hybrid DFT (HSE06) gives Ba2IrNiO6 [Fm-3m] (+3% biaxial strain in the (001) plane, other dimensions held) (remark: doubtful: two programs disagree under PBEsol) a net magnetization of 0.50 μB/atom. rev-vdW-DF2 gives Ni₅Ta [Cmmm] a density of states within about 0.2 eV of the Fermi energy of 0.798 states/eV per atom. DFT (r2SCAN) predicts that Hf₃Se₂ [I4/mmm] (at the lattice parameters of Hf₃Te₂) has a density of states within about 0.2 eV of the Fermi energy of 0.303 states/eV per atom. HISS gives YRb₃Cl₆ [R-3] (remark: doubtful) a hole eff. mass (directional harmonic avg.) of 4.429 m_e. PET-MAD-S 1.6 (machine-learned potential) predicts that AlCs₂Cl₅ [P4/mmm] (remark: without LO-TO splitting) has a maximum zone-center phonon frequency (no LO-TO splitting) of 377 cm⁻¹. r2SCAN+rVV10 gives Al₃Sc₄N₇ [R-3m] (remark: doubtful: it includes the strain energy of another functional's geometry) an E_f of -1.85 eV per atom. DFT-PBEsol gives V3Mo3Sb2 [R32] a C33 of 350.1 GPa, a C44 of 118.9 GPa, an isotropic Poisson ratio (VRH) of 0.283, a polycrystalline longitudinal sound velocity of 6.267 km s⁻¹, a speed of sound (shear waves, polycrystal) of 3.446 km s⁻¹ and a θD from the mean sound velocity of 461.0 K. DFT (r2SCAN) gives Al₃Ru₂ [I4/mmm] (remark: without LO-TO splitting) a maximum zone-center phonon frequency (no LO-TO splitting) of 414 cm⁻¹. DFT (r2SCAN) predicts that NiPtCoSi₃ [R3m] (remark: without LO-TO splitting) has a maximum zone-center phonon frequency (no LO-TO splitting) of 380 cm⁻¹. DFT-PBEsol gives magnesium aluminium oxide spinel [Fd-3m] (-3% biaxial strain parallel to (110)) a mean atomic volume of 9.1 Å³/atom. Experiment gives unstrained MgAl2O4 (Fd-3m) a volume of 9.42 Å³/atom (diffraction). DFT (r2SCAN) predicts that AlAgSiO₄ [I-4] has a mass density of 4.016 g/cm^3, a mean nearest-neighbor separation of 1.758 angstrom, a lattice constant a of 4.922 angstrom, a cell length c of 7.748 angstrom and an average distance from the O site to its 3 nearest neighbors of 1.932 angstrom. DFT (LDA) predicts that SnPdLuLi [F-43m] (at the lattice parameters of LiLuNiSn) (remark: without LO-TO splitting) has a maximum zone-center phonon frequency (no LO-TO splitting) of 394 cm⁻¹. BEEF-vdW predicts that B₅N₂P₂As [I-4m2] (at p = 7.5 GPa) has a theoretical bandgap energy of 0.36 eV. r2SCAN+rVV10 gives RbMgBi [P4/nmm] a mean atomic volume of 35.4 Å³/atom. DFT-PBEsol gives Zn₃HgSeTe₃ [R3m] a lowest Γ-point phonon frequency excluding acoustic modes (imaginary reported as negative) of 21.58 cm⁻¹. r2SCAN+D3(BJ) gives PtNa₂I₆ [R-3] a lattice constant a of 7.563 angstrom, a cell length c of 19.02 angstrom, a mass density of 5.300 g/cm^3, a mean nearest-neighbor separation of 2.803 angstrom, a shortest center-to-vertex distance in the Na coordination polyhedron of 3.159 angstrom and a largest Na–ligand distance in the first coordination shell of 3.194 angstrom.